{"compound": "As2EuPdPt", "space_group": "P4/nmm", "method": "SevenNet-0 (machine-learned potential)", "wavenumber of the lowest-lying optical phonon at the Brillouin zone centre (negative if imaginary) [cm⁻¹]": -50.63}
{"compound": "O6Pb2SnTi", "space_group": "P2_1/c", "system": "(001)-plane biaxial strain: +3%, cell clamped out of plane", "method": "PBEsol", "remark": "doubtful", "direction-averaged hole mass mh (harmonic mean) [m_0]": 0.986, "E(ε) − E(0) [meV per atom]": 26.67}
{"compound": "CdF4Zn", "system": "nanosheet, +1.2% uniaxial strain along the shortest lattice vector", "method": "PBE+SOC", "remark": "doubtful", "direction-averaged hole mass mh (harmonic mean) [m_0]": 3.091}
{"compound": "Ge2SSeSn2Te2", "space_group": "Pm", "system": "biaxially strained by +3% in the (001) plane", "method": "HSEsol", "remark": "doubtful: the step to a band edge, which was taken from another method's bands, may not hold here", "calculated direct gap Eg,dir [eV]": 0.671}
{"compound": "CdFeO6Ti2", "space_group": "Pmc2_1", "method": "r2SCAN", "largest on-site spin moment [Bohr magnetons]": 3.670}
{"compound": "Fe3Ni5PdPt3", "space_group": "Pm", "system": "+1.5% [100] uniaxial strain, lateral dimensions fixed", "method": "r2SCAN", "net magnetic moment μ [Bohr magnetons per atom]": 1.29}
{"compound": "chalcopyrite As2SiZn", "space_group": "I-42d", "method": "PBE+D2", "direction-averaged hole mass mh (harmonic mean) [m_0]": 0.130}
{"compound": "W3MoO12", "space_group": "P4/mmm", "system": "-2% biaxial strain in the (110) plane", "method": "LDA", "E(ε) − E(0) [meV per atom]": 16.83, "⟨σ∥⟩ (tension positive) [GPa]": -9.914}
{"compound": "cubic BaCl2", "space_group": "Fm-3m", "system": "+0.5% uniaxial strain parallel to [001]", "method": "LDA", "static dielectric constant ε0": 6.9, "expt.": "unstrained BaCl2 (Pnma): static permittivity = 11.4 (298 K, at 60 MHz)"}
{"compound": "N2TiZr", "space_group": "C2/m", "system": "R-3m ordering", "method": "PBEsol", "atomic volume [Å³/atom]": 10.6}
{"compound": "AlBiInP", "space_group": "Pm", "method": "PET-OMAD-S+D3(BJ) (machine-learned potential)", "atomic volume [Å³/atom]": 27.2}
{"compound": "GeNi2Si", "space_group": "P2_1", "method": "PBEsol", "near-Fermi-level density of states (DOS, window half-width ≈ 0.2 eV) [states/eV per atom]": 0.345}
{"compound": "NbTaW2", "space_group": "P2/m", "system": "+3% [010] uniaxial strain, lateral dimensions fixed", "method": "PBE", "near-Fermi-level density of states (DOS, window half-width ≈ 0.2 eV) [states/eV per atom]": 0.742, "E(ε) − E(0) [meV per atom]": 13.89, "uniaxial stress (tension positive) [GPa]": 8.881}
{"compound": "HfO6Sr2Zr", "space_group": "C2/m", "method": "SevenNet-l3i5 (machine-learned potential)", "atomic volume [Å³/atom]": 14.2}
{"compound": "CTi", "space_group": "Fm-3m", "system": "constrained to the VC lattice", "method": "PBEsol", "near-Fermi-level density of states (DOS, window half-width ≈ 0.2 eV) [states/eV per atom]": 0.139}
{"compound": "TaV2 Laves phase", "space_group": "Fd-3m", "system": "biaxially strained by -1.5% in the (001) plane", "method": "PBEsol", "mass density [g/cm³]": 10.86, "average nearest-neighbor distance ⟨dNN⟩ [Å]": 2.598, "shortest center-to-vertex distance in the Ta coordination polyhedron [Å]": 2.887, "distance from Ta to its farthest first-shell neighbor [Å]": 3.041, "(001) out-of-plane strain [%]": 1.910}
{"compound": "Ge2SeSnTe2", "space_group": "P-3m1", "method": "LDA", "formation energy from the elements [eV per atom]": -0.19}
{"compound": "O6SiSnZn2", "space_group": "R3", "method": "MACE-MPA-0 (machine-learned potential)", "second-order elastic constant C44 [GPa]": 91.26}
{"compound": "thortveitite-type Mn2O7P2", "space_group": "C2/m", "system": "biaxially strained by +0.5% in the (100) plane", "method": "PBE", "net magnetic moment μ [Bohr magnetons per atom]": 0.91}
{"compound": "O4SiTi", "space_group": "R-3m", "method": "PBE", "formation energy from the elements [eV per atom]": -2.86}
{"compound": "PtS2Se2Zr", "system": "nanosheet", "method": "PBEsol", "direction-averaged hole mass mh (harmonic mean) [m_0]": 0.751}
{"compound": "O10Ta3V", "space_group": "Pm", "system": "at p = 9 GPa", "method": "PET-OMAD-S (machine-learned potential)", "atomic volume [Å³/atom]": 12.2}
{"compound": "Ni", "system": "+1.6% uniaxial strain parallel to [001]", "method": "LDA", "near-Fermi-level density of states (DOS, window half-width ≈ 0.2 eV) [states/eV per atom]": 1.698, "mean Fermi speed [10⁵ m/s]": 2.788, "spin polarization near the Fermi level [%]": -78.95, "largest on-site spin moment [Bohr magnetons]": 0.640, "expt.": "unstrained Ni (Fm-3m): ordered moment = 0.62 μB (for Ni, neutron scattering)"}
{"compound": "AlO3Sc", "space_group": "R32", "system": "biaxially strained by -1.5% in the (10-10) plane", "method": "LAK", "calculated direct gap Eg,dir [eV]": 5.172}